Computed values

compound  space group  case  functional  remark  result  measured
Sc2CuKSe4  Cmcm, no. 63  -  r²SCAN+rVV10  -  formation energy -1.59 eV per atom  -
ScYSe3  Cmcm, no. 63  -  r2SCAN meta-GGA  -  bulk elastic modulus 75 GPa  -
Sm2B4O9  P-1, no. 2  -  HSE06 hybrid DFT  4f levels left out  theoretical E_g (direct) 7.26 eV; theoretical E_g^SOC 7.22 eV  -
RuHg12Mg3S16(103) surface  I-43m, no. 217  -  r2SCAN meta-GGA  perhaps lowered by a distortion  surface energy γ 0.34 J m-2  -
Cd8Cu16Si7CSe24S8(11-2) surface  Cm, no. 8  -  r2SCAN meta-GGA  -  surface energy γ 0.44 J m-2  -
ordered CdTe0.75Se0.25  P-43m, no. 215  point defect Ge_Te  r²SCAN+rVV10, against HSE06's band edges  -  donor ionization energy 1.26 eV; acceptor level above the VBM 0.67 eV; depth ΔE of the deepest defect level from the closer of E_c and E_v 0.67 eV  -
MnCeSi2  Cmcm, no. 63  -  r2SCAN meta-GGA  -  atomic volume 18.7 Å3/atom  volume = 18.06 Å³/atom (diffraction)
CaGeB2O6  R-3, no. 148  -  DD-RSH-CAM with spin-orbit coupling  -  theoretical excess of the smallest direct bandgap over the fundamental bandgap at the DD-RSH-CAM level 0.13 eV  -
AgY5Te4  I4/m, no. 87  -  r²SCAN+rVV10  -  mass per unit volume 6.19 g/cm3; decomposition energy ΔE_d (compound minus competing phases) 21 meV per atom; atomisation energy per atom 4.80 eV per atom; N(E_F) 0.33 per eV per atom  -
AlYTeO6  P312, no. 149  -  r2SCAN meta-GGA  -  mass per unit volume 5.28 g/cm3; decomposition energy ΔE_d (compound minus competing phases) -11 meV per atom; atomisation energy per atom 5.60 eV per atom  -
ordered Sc0.25Ga0.75N(10-1) surface  Cm, no. 8  -  r2SCAN meta-GGA  -  surface energy γ 1.66 J m-2  -
LiBeP  P4/nmm  -  HSE06 hybrid DFT  -  formation energy -0.66 eV per atom  -
PbCu2Y2  Cmmm, no. 65  -  r2SCAN meta-GGA  -  formation energy -0.44 eV per atom  -
BaAgSF  P4/nmm  (103) surface  r2SCAN meta-GGA  -  surface energy γ 0.62 J m-2  -
GaCd2CuTe4  I-4, no. 82  -  r2SCAN meta-GGA  -  mass per unit volume 5.82 g/cm3; decomposition energy ΔE_d (compound minus competing phases) 13 meV per atom; atomisation energy per atom 2.69 eV per atom  -
1T-SnSe2  P-3m1  -  r²SCAN+rVV10  -  atomic volume 26.3 Å3/atom  volume = 25.73 Å³/atom (diffraction)
CuNi15Si24  P3m1, no. 156  -  r2SCAN meta-GGA  -  rigidity modulus 73 GPa; Young's modulus of elasticity 191 GPa  -
chalcopyrite In0.5Ga0.5P(101) surface  -  -  r2SCAN meta-GGA  -  surface energy γ 1.03 J m-2  -
ordered Hg0.2Cd0.8Te(11-26) surface  R3m, no. 160  -  r²SCAN+rVV10  perhaps lowered by a distortion  surface energy γ 0.47 J m-2  -
Li2InAlS4  I-4  -  HSE06 hybrid DFT  -  theoretical E_g (direct) 4.08 eV  -
Ag3PS4  Pmn21  -  HSE06 hybrid DFT  -  theoretical bandgap energy 2.21 eV  band gap = 2.43 eV (powder, diffuse reflectance)
orthorhombic bismuth selenide  Pnma, no. 62  point defect Sn_Bi  the study of a defect (r²SCAN+rVV10, against HSE06's band edges)  -  defect formation energy at mid-gap under the most favorable growth conditions 0.49 eV; ΔH_f of the defect at E_F = E_VBM + E_g/2 on its energetically preferred site, in its most favorable growth limit 0.49 eV  -
ZnHgCa2Se4  I-42m, no. 121  -  r2SCAN meta-GGA  -  formation energy -1.23 eV per atom  -
silver metagermanate (Ag2GeO3)  P2_12_12_1, no. 19  -  the study of doping limits (r²SCAN, against HSE06's band edges)  -  n-type Fermi-level limit below E_C -0.40 eV; p-type doping limit above the VBM -0.37 eV  -